Calculated properties

r2SCAN+rVV10+SOC predicts that Zr2MoRh [Fm-3m] has a calculated band gap of 0.00 eV.
HSE06 predicts that Rh5InAl4 [P4/mmm] has an electronic DOS in a window of about ±0.2 eV centered on the Fermi energy of 0.211 states/eV per atom.
r²SCAN predicts that NiPt7 [Fm-3m] (ε_biax = +2% in the (001) plane, all other strains zero) has an electronic DOS in a window of about ±0.2 eV centered on the Fermi energy of 1.383 states/eV per atom, a spin polarization near the Fermi level of -36.12 %, a highest spin magnetic moment among all atomic sites of 1.168 μB, a strain energy of 19.04 meV per atom and a mean in-plane normal stress in the tension-positive convention of 9.834 GPa.
PBEsol predicts that Zn3CdMg2Se6 [P3m1] has an atomic volume of 24.5 A^3/atom.
PBEsol predicts that Pd2Ta [I4/mmm] has a lowest ω_opt(Γ) (< 0 if imaginary) of 128.9 cm^-1.
LDA predicts that SnCuNi [I4/mmm] has a ΔEf of -0.16 eV atom⁻¹.
PBEsol gives GaPt2Zr2As [I-42d] a ΔEf of -1.01 eV atom⁻¹.
HSE06 predicts that AgTaO3 [R-3c] (remark: without LO-TO splitting) has a top zone-centre optical mode of 944 cm^-1.
r²SCAN gives vanadium(III) fluoride [Pm-3m] a spin polarization near the Fermi level of 100 % and a highest spin magnetic moment among all atomic sites of 1.660 μB.
r²SCAN predicts that AlRhNi2 [P4/mmm] (lattice fixed to that of Pt2RhAl) (remark: without LO-TO splitting) has a top zone-centre optical mode of 197 cm^-1.
vdW-DF3-opt1 predicts that ZrSn2O6 [P-31m] has a me* of 0.38 mₑ.
r²SCAN gives GaCdZr4 [I422] (+1% [110] uniaxial strain) a lowest ω_opt(Γ) (< 0 if imaginary) of 92.54 cm^-1.
SCAN predicts that CaSrPBr [R3m] has a calculated minimum vertical band gap of 2.094 eV.
PBEsol gives CaFe2O4-type strontium indate ((001) in-plane biaxial strain of +1.6%) an atomic volume of 13.4 A^3/atom. In the lab, unstrained SrIn2O4 (Pnma) shows a volume of 13.10 Å³/atom (diffraction).
HSE06 gives CaRbSbBr6 [P312] an atomic volume of 40.5 A^3/atom.
PBEsol gives GaPt2CaGe [I4mm] (remark: without LO-TO splitting) a top zone-centre optical mode of 262 cm^-1.
MS1 gives Mg2Rh [P-3m1] a calculated band gap of 0.00 eV.
HSE06 gives AlCuRu [Cmcm] a ΔEf of -0.25 eV atom⁻¹.
PBEsol predicts that YZnNiSn2 [I-4m2] (remark: without LO-TO splitting) has a top zone-centre optical mode of 214 cm^-1.
LDA predicts that CsTlO2 [R-3m] has a me* of 0.29 mₑ.
HSE06 gives CrTa5 [P4/mmm] a ΔEf of 0.17 eV atom⁻¹.
revTPSS gives Al4P3As [P-4m2] (+0.8% [100] uniaxial strain) a strain energy of 0.497 meV per atom and an applied uniaxial stress (σ > 0 for tension) of 0.953 GPa.
r²SCAN predicts that RuVAs [F-43m] has a bulk modulus B of 198 GPa.
BLYP+SOC predicts that InCd2CuS4 [I-42m] (remark: doubtful: it includes the strain energy of another functional's geometry) has a ΔEf of -0.58 eV atom⁻¹.
r2SCAN0 predicts that zinc-blende CdS [F-43m] (+3% shear strain between [110] and [001]) has a calculated band gap of 2.97 eV. In experiments on unstrained CdS (sphalerite, F-43m), the band gap is 2.42 eV (298 K).
r2SCAN+SOC gives InPd7 [I4/mmm] an atomic volume of 15.4 A^3/atom.
HSE12s gives LiMgCa [I4mm] a calculated band gap of 0.00 eV.
HSE06@PBE predicts that KNO3 [R3m] (+0.5% biaxial strain in the (10-10) plane) has a calculated band gap of 5.16 eV.
PBEsol gives Pd3Pt [I4/mmm] a ΔEf of -0.02 eV atom⁻¹.
PBEsol predicts that W3Mo [P2/m] has an e-ph coupling constant of 0.304 and an electronic MFP λe (T = 300 K) of 16.03 nm.
HSE06 predicts that MoHf2SiC4 [P3m1] has a ΔEf of 0.05 eV atom⁻¹.
HISS predicts that AlIn6AsSb6 [Imm2] has a direction-averaged hole mass mh (harmonic mean) of 0.228 mₑ.